{"compound": "WTi5ZrN7", "space_group": "R3m", "method": "PBEsol+DMFT", "largest local d moment surviving at long times in the paramagnet [μ_B]": 0.095, "instantaneous d-shell moment (maximum over sites) [μ_B]": 1.425, "quasiparticle mass enhancement factor m*/mb": 1.126}
{"compound": "ordered Rb0.4Na0.6Br", "space_group": "C2/m", "system": "-1% uniaxial strain parallel to [001]", "method": "WC", "calculated direct gap Eg,dir [eV]": 3.963}
{"compound": "ordered RuAs1.5P0.5", "space_group": "Pm", "system": "+2.4% (001) biaxial strain", "method": "PET-OMAD-S (machine-learned potential)", "average volume per atom [Å3/atom]": 16.6}
{"compound": "Au1 K5 O2 Se1", "space_group": "P4/mmm", "method": "DFT (PBEsol)", "lowest optical phonon frequency at Γ (imaginary shown as negative) [1/cm]": 56.55}
{"compound": "F1 H4 Na5", "space_group": "R-3m", "method": "AM05", "electron effective mass [m0]": 0.50}
{"compound": "Ag2 Au7", "space_group": "P-31m", "method": "MACE-MPA-0 (machine-learned potential)", "average volume per atom [Å3/atom]": 18.0}
{"compound": "Ni2 P2 Sr1", "space_group": "I4/mmm", "system": "-1.2% (110) biaxial strain", "method": "rMS-RPBEl", "average volume per atom [Å3/atom]": 16.9}
{"compound": "Cl1 Li4 N1", "space_group": "R-3m", "method": "DFT (PBEsol)", "a [angstrom]": 3.612, "cell parameter along the c axis [angstrom]": 19.62, "mass density [g cm⁻³]": 1.735, "mean NN distance [angstrom]": 2.068, "shortest Li–neighbor distance in the first coordination shell [angstrom]": 1.906, "d_max from Li to its first coordination shell [angstrom]": 2.139, "experimental value": "a = 3.662, c = 19.772 Å (powder)"}
{"compound": "Ba1 Pb2 Se1 Te2", "space_group": "Immm", "method": "DFT-LDA", "remark": "without LO-TO splitting", "highest optical phonon frequency at Γ [1/cm]": 137}
{"compound": "chalcopyrite silver gallium ditelluride", "system": "-0.5% uniaxial strain parallel to [110]", "method": "DFT (PBEsol)", "remark": "doubtful: the gap is so narrow that the bands may be inverted", "electron effective mass [m0]": 0.03}
{"compound": "Al1 Co3 Ti2", "space_group": "P4/mmm", "system": "-2.25% (001) biaxial strain", "method": "DFT (PBEsol)", "lattice strain perpendicular to the (001) planes [%]": 2.947}
{"compound": "F4 K1 La1", "space_group": "P4/mmm", "system": "cell parameters taken from LaAgF4", "method": "DFT (PBEsol)", "remark": "doubtful", "electron effective mass [m0]": 4.08}
{"compound": "TiGe3", "space_group": "Cmcm", "method": "GAM", "enthalpy of formation [eV/atom]": -0.16}
{"compound": "Ba2La2ZnW2O12", "space_group": "R-3", "method": "r2SCAN meta-GGA", "electron effective mass [m0]": 2.31}
{"compound": "Ir1 La1 Pd1 Sb2", "space_group": "P4/nmm", "system": "-4.5% uniaxial strain parallel to [001]", "method": "r2SCAN meta-GGA", "a [angstrom]": 4.723, "cell parameter along the c axis [angstrom]": 9.963, "mass density [g cm⁻³]": 10.18, "mean NN distance [angstrom]": 2.774, "shortest Ir–neighbor distance in the first coordination shell [angstrom]": 2.568, "d_max from Ir to its first coordination shell [angstrom]": 2.615}
{"compound": "In1 La1 Se1 Te1", "space_group": "Pm", "system": "cell parameters taken from LaAlTeSe", "method": "vdW-DF-C09", "remark": "doubtful: a control may not isolate what it is meant to, or may not be quite as described", "calculated direct gap Eg,dir [eV]": 0.413}
{"compound": "Ag3 Cu4 Pt1", "space_group": "Pmm2", "method": "PET-OMat-S (machine-learned potential)", "enthalpy of formation [eV/atom]": 0.03}
{"compound": "Ag1 Fe1 Se4 Sn1", "space_group": "Imma", "method": "HSEsol", "max. atomic spin moment ms [μ_B]": 1.356}
{"compound": "CH3Br", "space_group": "P2_1/c", "method": "HSE06+D3(BJ)", "remark": "doubtful: it includes the strain energy of another functional's geometry", "enthalpy of formation [eV/atom]": -0.26}
{"compound": "Ba3HfTiMnO9", "space_group": "P3m1", "method": "r2SCAN meta-GGA", "magnetic moment per atom [μB per atom]": 0.20}
{"compound": "ordered Si0.75Ge0.25C", "space_group": "Cm", "system": "ordered Cm structure with 42% unlike-atom pairs", "method": "HSE06 hybrid DFT", "enthalpy of formation [eV/atom]": -0.13}
{"compound": "Cs3SO4H", "space_group": "P-43m", "system": "-1% uniaxial strain along [111]", "method": "TASK", "electron effective mass [m0]": 0.62}
{"compound": "Se6 Sn2 Te1", "space_group": "P-31m", "method": "rev-vdW-DF2", "elastic stiffness c44 [GPa]": 10.05, "ν_VRH": 0.280}
{"compound": "Al2 Ga1 Hf2 W1", "space_group": "C2/m", "method": "HISS+SOC", "electronic DOS in a window of about ±0.2 eV centered on the Fermi energy [states/eV per atom]": 0.417}